When InSn in Pm-3m is calculated with GGA-PBEsol, the energy of formation is 0.02 eV per atom. When rock-salt GaAs in Fm-3m is calculated with r2SCAN meta-GGA, the volume is 18.9 Å³ per atom. As measured, GaAs (F-43m) has a volume of 22.59 Å³/atom (diffraction). When PbSrHfSnO6 in P4/mmm is calculated with GGA-PBEsol, the lattice constant a is 4.097 Å, the lattice constant c is 16.30 Å, the density is 8.349 g/cm³ and the mean distance to the nearest neighbour is 2.205 Å. We ran PET-OMat-S+D3(BJ) (machine-learned potential) on IrSbSe in Pca21 and found that its energy of formation is -0.50 eV per atom. We ran DFT-LDA on Ag<sub>3</sub>Cu<sub>2</sub>NiSn<sub>2</sub> in Pmm2 (-2.25% biaxial strain parallel to (001)) and found that its density of states within about 0.2 eV of the Fermi level is 0.340 states/eV per atom, its energy relative to the unstrained cell is 7.174 meV/atom and its mean in-plane stress, positive in tension is -3.167 GPa. We ran GGA-PBE on LaNiSnH<sub>2</sub> in P6<sub>3</sub>/mmc (-1.5% uniaxial deformation along [0001]) and found that its volume is 14.8 Å³ per atom. When In<sub>3</sub>P<sub>2</sub>As in P3m1 (ε<sub>biax</sub> = +1.5% in the (0001) plane, all other strains zero) is calculated with GFN1-xTB (tight binding), the lowest optical phonon at the zone centre (negative if imaginary) is 32.88 cm⁻¹. We ran GGA-PBEsol on CoNiIn2 in P4/mmm (-0.8% biaxial strain in the (001) plane) and found that its lowest optical phonon at the zone centre (negative if imaginary) is 115.0 cm⁻¹. We ran AM05 on Cr<sub>3</sub>C<sub>2</sub>N in P-62m (+0.8% biaxial strain parallel to (0001)) (remark: doubtful) and found that its density of states within about 0.2 eV of the Fermi level is 0.390 states/eV per atom, its energy relative to the unstrained cell is 2.346 meV/atom and its mean in-plane stress, positive in tension is 6.062 GPa. We ran r2SCAN meta-GGA on Au in Fm-3m and found that its bulk modulus is 155 GPa. In the lab, Au (Fm-3m) shows a bulk modulus of 171 GPa. We ran GGA-PBE on FePtNi<sub>2</sub> in R-3m and found that its volume is 12.6 Å³ per atom. When MgCu2ZnO4 in Pmmm is calculated with MACE-MPA-0 (machine-learned potential), the volume is 9.7 Å³ per atom. We ran GGA-PBE on CuCa2GaSe4 in I-42m and found that its mean electron mass is 0.19 electron masses. When ZnGeN2 in R3m is calculated with PET-OMAD-S+D3(BJ) (machine-learned potential), the bulk modulus is 167 GPa. We ran SCAN on InGa2PAs2 in I-4m2 and found that its mean electron mass is 0.05 electron masses. We ran DFT-LDA on Ga3AlP3Sb in P3m1 (+3% biaxial strain in the (10-10) plane) and found that its theoretical band gap is 0.00 eV. We ran SevenNet-0 (machine-learned potential) on NbOS in Cmmm and found that its volume is 15.8 Å³ per atom. We ran DFT-LDA on Ge<sub>2</sub>BiSbTe<sub>5</sub> in P1 (P1 configuration, 67% heteroatomic pairs) and found that its theoretical band gap is 0.00 eV. When KMgSb in P4/nmm is calculated with GW (G₀W₀@PBE), the theoretical band gap is 2.17 eV. We ran rSCAN on CuInCr4S8 in F-43m and found that its net moment is 0.86 μB per atom. When Cu<sub>4</sub>SbAs in P4mm is calculated with GGA-PBE, the density of states within about 0.2 eV of the Fermi level is 0.316 states/eV per atom. We ran GGA-PBE on HfSnS4 in R-3m and found that its density of states within about 0.2 eV of the Fermi level is 0.550 states/eV per atom. We ran r2SCAN meta-GGA on a free-standing 2D crystal of GaTe (in-plane ε<sub>xx</sub> = ε<sub>yy</sub> = -1%) and found that its mean distance to the nearest neighbour is 2.547 Å, its height between the outermost atoms is 4.983 Å, its shortest distance from Ga to its first shell of neighbours is 2.432 Å and its longest distance from Ga to its first shell of neighbours is 2.662 Å. We ran HSE06 hybrid DFT on VSn<sub>2</sub>S<sub>6</sub> in P-3m1 (-1.5% uniaxial deformation along [0001]) and found that its net moment is 0.11 μB per atom. We ran HSE06@PBE on Al<sub>4</sub>Te<sub>2</sub>SeS in P3m1 (0.5 GPa) and found that its theoretical smallest direct gap is 1.899 eV. When SnS in Pnma ([001] axis strained by +2%, remaining dimensions unchanged) is calculated with GGA-PBEsol, the energy relative to the unstrained cell is 1.118 meV/atom and the uniaxial stress, positive in tension is 0.812 GPa. We ran GGA-PBEsol on C15 HfZn<sub>2</sub> in Fd-3m and found that its density of states within about 0.2 eV of the Fermi level is 1.165 states/eV per atom. When SnSi11 in R3 (+1.5% biaxial strain in the (0001) plane) is calculated with GFN1-xTB (tight binding), the energy relative to the unstrained cell is 5.405 meV/atom and the mean in-plane stress, positive in tension is 2.499 GPa. We ran MACE-MPA-0 (machine-learned potential) on Ge<sub>5</sub>Si<sub>9</sub> in R3m (-4.5% biaxial strain parallel to (0001)) and found that its energy relative to the unstrained cell is 53.42 meV/atom and its mean in-plane stress, positive in tension is -9.341 GPa. When KLaTi<sub>2</sub>O<sub>6</sub> in P4/mmm (-2.4% biaxial strain parallel to (001)) is calculated with GGA-PBEsol, the static permittivity is 164.8. When In<sub>6</sub>P<sub>2</sub>As<sub>3</sub>Sb in Cm is calculated with PET-OMAD-S (machine-learned potential) (remark: without LO-TO splitting), the top optical phonon is 307 cm⁻¹. When ScAlN2 in Cm (-0.5% biaxial strain in the (010) plane) is calculated with GGA-PBE, the hole mass (harmonic mean over directions) is 3.069 m_e, the energy relative to the unstrained cell is 0.536 meV/atom and the mean in-plane stress, positive in tension is -1.252 GPa.